First-principles data

| Crystal | Space group | Method | Volume [Å³ per atom] | experiment |
|---|---|---|---|---|
| RbNaS | P4/nmm | HSE06 | 28 | volume = 27.78 Å³/atom (diffraction) |
| Cs6AuSbTe | P-6 | r2SCAN+rVV10 | 50 | - |
| ScIrAl | P-62m | r2SCAN | 17 | - |
| Th2Ge | I4/mcm | r2SCAN | 28 | - |